Mg₂La₁₂InPb (space group P1, no. 1); PW91; mean density of states in a window of roughly ±0.4 eV centred on EF 1.313 states/eV per atom; energy of mixing ΔE_mix (reference states: MgLa₆In and MgLa₆Pb, both in space group Cm) -0.731 meV/atom
Cd₅HgS₃Te₃ (space group Pm, no. 6), neutral vacancy on the tellurium sublattice (site 2 of 3), 24-atom host supercell; rSCAN; calculated largest energy gap near the Fermi level 0.624 eV; calculated E_gap (HOMO-LUMO) 0.624 eV
TiTaNbC₃ (11-20) (space group P3m1, no. 156), 6.2 Å thick; GGA-PBE; mean density of states in a window of roughly ±0.2 eV centred on EF 0.458 states/eV per atom
CdZnSeTe (space group P3m1, no. 156), bismuth-for-cadmium substitution (next to 4 Te), 1 out of 8; GGA-PBE (remark: doubtful: the moment doesn't fit the electron count, so bands are partly filled on this k-mesh); total spin magnetic moment of the cell 0.693 Bohr magnetons; largest atomic spin magnetic moment 0.398 Bohr magnetons
NbWO₄ (space group P-6m2, no. 187), bismuth-for-tungsten substitution, +1.5% biaxial strain in the (0001) plane, 1/4 doping; PET-OMAD-S (machine-learned potential) (remark: doubtful: it includes the strain energy of another functional's geometry); energy of substitution 5.6 eV
HfAl (11-20) (space group P-6m2, no. 187), 6.1 Å thick; GGA-PBEsol; calculated band gap 0.0 eV
ZrSnS₃Se (space group P3m1, no. 156), neutral sulfur antisite on the tin site, pure-element reservoirs, 24-atom supercell; r²SCAN+rVV10 (remark: doubtful: it includes the strain energy of another functional's geometry); energy of formation 3.2 eV
defect chalcopyrite HgGa2Se4 (space group I-4), Sb substituting for Se, 1 in 20; r2SCAN meta-GGA; energy of substitution 1.8 eV
CuAu-type NaBi, neutral bismuth self-interstitial, 32-atom supercell, Bi-rich conditions; r2SCAN meta-GGA (remark: doubtful: it includes the strain energy of another functional's geometry); energy of formation 1.7 eV
CaLaSn (space group P63/mmc), neutral Ca vacancy, 36-atom cell; GGA-PBE; mean outward displacement of first-shell atoms from the defect site -0.192 Å; largest atomic shift in the host crystal 0.387 Å
RuIr, (0001) film, about 9 Å thick ({0001} on the underlying hexagonal axes); r2SCAN meta-GGA; mean density of states in a window of roughly ±0.2 eV centred on EF 0.849 states/eV per atom
Ca₂SnGe, (010) thin film, ca. 9 Å thick, in the ordered crystal's own setting, outermost Ca sites occupied by Li; optB88-vdW (remark: doubtful); work function φ 3.9 eV
CdCrSe₂ (11-20) (space group R3m, no. 160), 8.3 Å thick; WC; net magnetic moment μ 1.0 μ_B/atom
In2Bi (space group P-6m2), (11-20) surface, 5.4 Å film; DFT-LDA; work function φ 4.2 eV
matlockite-type BaFCl (100), 10.9 Å thick; r2SCAN meta-GGA; electron affinity (EA) 0.7 eV
indium(III) phosphide (space group Cmc2₁, no. 36); GFN1-xTB (tight binding); cell volume per atom 27 A^3/atom [measured: InP (F-43m): volume 25.41 Å³/atom (diffraction)]